DFT (PBE) predicts that Mn3Mo3B8 (Pmm2) has a lattice constant a of 3.030 Å, a b-axis length of 3.102 Å and a lattice parameter c of 13.16 Å.
DFT (PBE) gives ordered Hf0.8Zr0.2C (I4/mmm) (remark: without LO-TO splitting) a highest phonon wavenumber at q = 0 (without LO–TO splitting) of 598 cm⁻¹.
DFT (LDA) gives Sn3Ag12Sb (Pmm2) (remark: doubtful: it includes the strain energy of another functional's geometry) a formation energy per atom of 0.02 eV per atom.
PBE+D3(BJ) predicts that InGaSe2 (P-6m2) has a lowest optical phonon frequency at Γ (imaginary shown as negative) of 11.50 cm⁻¹.
DFT (r2SCAN) gives AlTh (Cmcm) (uniaxial strain ε = +1.2% along [100]) a cell volume per atom of 27.0 Å^3/atom.
DFT (PBEsol) predicts that zinc-blende cadmium selenide (F-43m) has a polycrystalline shear modulus in the Voigt-Reuss-Hill approximation of 15.31 GPa, a modulus of elasticity (Hill average) of 41.86 GPa, an elastic stiffness constant C11 of 63.94 GPa, an elastic stiffness constant C12 of 46.70 GPa and an elastic stiffness constant C44 of 22.49 GPa. Experiment gives CdSe (F-43m) a Young's modulus of 53 GPa (film, on GaSb (211)B substrate, nanoindentation). Experiment gives CdSe (P63mc) a shear modulus of 15.29 GPa (polycrystal, 295 K, from pulse-echo speeds of sound).
DFT (LDA) predicts that ordered As2Se0.75S0.25 (P3m1) (remark: doubtful: it includes the strain energy of another functional's geometry) has a formation energy per atom of -0.08 eV per atom.
DFT (PBEsol) gives B2NAs (P-4m2) (-0.5% biaxial strain parallel to (110)) a cell volume per atom of 9.4 Å^3/atom.
DFT (PBEsol) predicts that Rh2CeP2 (P4/nmm) has a formation energy per atom of -1.19 eV per atom.
DFT (PBE) gives TiZrBa2O6 (Pmm2) (+1% biaxial strain parallel to (010)) a strain energy E_s of 1.904 meV/atom and an avg. in-plane stress (+ = tension) of 2.349 GPa.
DFT (PBEsol) gives MnCoNa2O4 (I-4m2) a cell volume per atom of 9.7 Å^3/atom.
DFT (r2SCAN) predicts that ZrHfSe2Te2 (P2/m) has a formation energy per atom of -1.29 eV per atom.
DFT (PBEsol) gives HfZrO4 (P-4m2) a calculated density of 8.440 g/cc, a mean distance to the closest neighbouring atom of 2.067 Å, a lattice constant a of 3.569 Å, a lattice parameter c of 5.154 Å and a mean distance d_avg of the 4 nearest atoms from the Zr site of 2.073 Å.
PBEsol+SOC predicts that a nanosheet of ordered Cd0.5Zn0.5Cl2 has a computed E_g (direct) of 3.945 eV.
DFT (PBE) predicts that Fe13Lu3C2 (P6/mmm) has a total magnetic moment per atom of 1.32 Bohr magnetons per atom.
revPBE predicts that MnS2 (Pa-3) has a computed band gap E_g of 0.00 eV.
PBE+D3(BJ) predicts that NbSSe (P-6m2) has a formation energy per atom of -1.00 eV per atom.
SCAN predicts that ordered Ge0.5Si0.5O2 (P321) (under 6 GPa) has an electron band mass of 0.53 m_e.
DFT (PBE) gives WRu3 (Pm-3m) (on the lattice of NbRu3) a N(E) within ~0.2 eV of E_F of 0.948 states/eV per atom, a mean carrier speed at the Fermi energy of 4.670 10⁵ m/s, a polycrystalline shear modulus in the Voigt-Reuss-Hill approximation of 157.0 GPa, a modulus of elasticity (Hill average) of 397.1 GPa, an elastic stiffness constant C11 of 417.3 GPa and an elastic stiffness constant C12 of 212.9 GPa.
GW (G0W0 from PBE) gives SnSi2O6 (C2) (+2.4% biaxial strain parallel to (100)) a computed band gap E_g of 6.10 eV.
DFT (r2SCAN) predicts that ordered Ge1.5Si1.5N4 (Imm2) (+2% biaxial strain parallel to (001)) has a computed band gap E_g of 2.56 eV.
DFT (r2SCAN) predicts that TaW3Si8 (Immm) (remark: doubtful: the average over energy may be far from the value at the Fermi level itself, and can even change the other way) has a N(E) within ~0.4 eV of E_F of 0.220 states/eV per atom.
DFT (PBE) predicts that Nb6AlSiC4 (P-6m2) has a calculated density of 6.891 g/cc, a mean distance to the closest neighbouring atom of 2.298 Å, a lattice constant a of 3.132 Å, a lattice parameter c of 18.73 Å and a mean first-shell distance at the Nb site of 2.215 Å.
SevenNet-0 (machine-learned potential) predicts that Zr2LaNaO6 (P4/mmm) has a polycrystalline shear modulus in the Voigt-Reuss-Hill approximation of 69.58 GPa, a modulus of elasticity (Hill average) of 182.6 GPa, an elastic stiffness constant C11 of 286.3 GPa, an elastic stiffness constant C12 of 76.33 GPa, an elastic stiffness constant C13 of 106.7 GPa and an elastic stiffness constant C33 of 309.8 GPa.